First-principles data

P incorporated on the As sublattice (PAs) in Cs2SrCdAs2 (P-4m2, No. 115) (substitution level 1/16) was studied in PBEsol+D3(BJ), where its theoretical widest gap near the Fermi level equals 0.579 eV and its theoretical gap between filled and empty levels equals 0.579 eV. Within rVV10, Sb incorporated on the Mo sublattice (SbMo) (site 1 of 3) in WMo3SSe7 (Pm, No. 6) (substitution level 1/12) is found to have a theoretical widest gap near the Fermi level of 0.274 eV and a theoretical gap between filled and empty levels of 0.000 eV. Ta incorporated on the Mo sublattice (TaMo) in H2MoO3Cl2 (Pmn2_1, No. 31) (substitution level 1/4) was studied in r2SCAN+rVV10, where its theoretical widest gap near the Fermi level equals 1.351 eV and its theoretical gap between filled and empty levels equals 0.846 eV. Ag2HgSe2 (C2/m, No. 12) was studied in DFT-LDA, where its theoretical widest gap near the Fermi level equals 0.529 eV and its theoretical gap between filled and empty levels equals 0.529 eV. Within HSE, Fe substituting for Mn in Cd2MnHgTe4 (Pmm2) (1 in 4) is found to have a theoretical widest gap near the Fermi level of 1.423 eV, a theoretical gap between filled and empty levels of 1.423 eV, a net spin moment of the cell of 1 μB and a largest spin moment on one atom of 4.601 μB. I incorporated on the Br sublattice (IBr) in CsBrF6 (R-3m, No. 166) (substitution level 1/4) was studied in HSEsol, where its theoretical widest gap near the Fermi level equals 4.471 eV and its theoretical gap between filled and empty levels equals 4.471 eV. In incorporated on the Zn sublattice (InZn) in Mg5ZnO6 (P4/mmm, No. 123) (substitution level 1/4) was studied in HSE, where its theoretical widest gap near the Fermi level equals 3.756 eV and its theoretical gap between filled and empty levels equals 0.000 eV. Br substituting for O (2-fold site) in wolframite-type InVO4 (P2/c) (1 in 16) was studied in DD-r2SCANH, where its theoretical widest gap near the Fermi level equals 2.873 eV, its theoretical gap between filled and empty levels equals 2.873 eV, its net spin moment of the cell equals 1 μB and its largest spin moment on one atom equals 0.829 μB. A neutral S vacancy in Pd2Te2SeS (P21) (24-atom cell) was studied in HSEsol+SOC, where its theoretical widest gap near the Fermi level equals 0.478 eV and its theoretical gap between filled and empty levels equals 0.478 eV. In the lab, undoped CdS (P63mc) shows a band gap of 2.58 eV (at 1.3 K). Within r²SCAN, Lu substituting for Cd in rock-salt CdS (Fm-3m) (6.25% Lu) is found to have a theoretical widest gap near the Fermi level of 0.796 eV and a theoretical gap between filled and empty levels of 0.000 eV. Within r2SCAN+rVV10, a neutral Cu vacancy in BaCuPS4 (I-4) (28-atom cell) is found to have a theoretical widest gap near the Fermi level of 2.453 eV and a theoretical gap between filled and empty levels of 0.000 eV. Within SG4, Ca3ZnO4 (Cmmm) is found to have a theoretical widest gap near the Fermi level of 2.919 eV and a theoretical gap between filled and empty levels of 2.919 eV.